{"formula": "CsBa2SnS4Cl", "sg": "P21/c", "xc": "HSE06+D3", "lattice parameter a [angstrom]": 9.884, "length of lattice vector b [angstrom]": 8.741, "lattice constant c [angstrom]": 12.367, "β [deg]": 90.74}
{"formula": "V5Ge3", "sg": "I4/mcm", "measured": "a = 9.566, c = 4.841 Å (polycrystal, powder X-ray diffraction)", "xc": "GGA-PBE", "lattice parameter a [angstrom]": 9.579, "lattice constant c [angstrom]": 4.845}
{"formula": "Ni2NbSn", "sg": "Fm-3m", "measured": "a = 6.156 Å (diffraction)", "xc": "BLYP", "lattice parameter a [angstrom]": 6.298}
{"formula": "cobalt carbonate (CoCO3)", "sg": "R-3c", "measured": "a = 4.66, c = 14.979 Å (calcite structure, powder, 300 K, energy-dispersive XRD)", "xc": "PBE+D3", "remark": "D3 may have made this false", "lattice parameter a [angstrom]": 4.669, "lattice constant c [angstrom]": 14.835}
{"formula": "shandite Co3Sn2S2", "measured": "a = 5.37 Å (rhombohedral)", "xc": "optB88-vdW", "lattice parameter a [angstrom]": 5.401, "lattice constant c [angstrom]": 13.157}
{"formula": "EuZn2P2", "sg": "P-3m1", "measured": "a = 4.086, c = 7.006 Å (single crystal, 293 K, single-crystal XRD)", "xc": "GGA-PBE", "lattice parameter a [angstrom]": 4.087, "lattice constant c [angstrom]": 6.861}
{"formula": "bixbyite scandium oxide", "measured": "a = 9.845 Å (cubic)", "xc": "r²SCAN+D3", "lattice parameter a [angstrom]": 9.807}
{"formula": "Ba2GdInSe5", "sg": "Cmc21", "measured": "a = 4.269, b = 18.79, c = 13.269 Å (153 K, diffraction, on the paper's own axes)", "xc": "vdW-DF3-opt2", "lattice parameter a [angstrom]": 4.290, "length of lattice vector b [angstrom]": 18.762, "lattice constant c [angstrom]": 13.241}
{"formula": "olivine-type beryllium aluminate", "measured": "a = 9.402, b = 5.475, c = 4.426 Å (diffraction, on the paper's own axes)", "xc": "rVV10", "lattice parameter a [angstrom]": 9.528, "length of lattice vector b [angstrom]": 5.547, "lattice constant c [angstrom]": 4.476}
{"formula": "tetragonal potassium azide", "sg": "I4/mcm", "measured": "a = 6.091, c = 7.056 Å (body-centred tetragonal)", "xc": "BLYP", "lattice parameter a [angstrom]": 6.278, "lattice constant c [angstrom]": 7.363}
{"formula": "half-Heusler hafnium nickel tin", "measured": "a = 6.08 Å (half-Heusler, MgAgAs type)", "xc": "HSEsol", "lattice parameter a [angstrom]": 6.020}
{"formula": "LaPO4", "sg": "P21/c", "measured": "a = 6.839, b = 7.075, c = 6.508 Å (monazite, P21/n setting, powder XRD, on the paper's own axes)", "xc": "PBE+D3", "lattice parameter a [angstrom]": 6.510, "length of lattice vector b [angstrom]": 7.096, "lattice constant c [angstrom]": 8.294, "β [deg]": 126.36}
{"formula": "SrTa2O6", "sg": "Pnma", "measured": "a = 11.013, b = 7.632, c = 5.621 Å (diffraction, on the paper's own axes)", "xc": "revPBE+D3", "lattice parameter a [angstrom]": 11.072, "length of lattice vector b [angstrom]": 7.658, "lattice constant c [angstrom]": 5.633}
{"formula": "Cs2Hg3I8", "sg": "Cm", "xc": "LAK", "lattice parameter a [angstrom]": 7.522, "length of lattice vector b [angstrom]": 22.534, "lattice constant c [angstrom]": 7.879, "β [deg]": 109.59}
{"formula": "BaV2O5(SeO3)", "sg": "Pnma", "measured": "a = 13.929, b = 5.379, c = 8.985 Å (296 K, diffraction, on the paper's own axes)", "xc": "revPBE+D3", "lattice parameter a [angstrom]": 14.000, "length of lattice vector b [angstrom]": 5.417, "lattice constant c [angstrom]": 9.072}
{"formula": "Pb7O4(BO3)Br3", "sg": "C2/c", "xc": "r²SCAN0", "lattice parameter a [angstrom]": 16.459, "length of lattice vector b [angstrom]": 8.879, "lattice constant c [angstrom]": 21.498, "β [deg]": 98.83}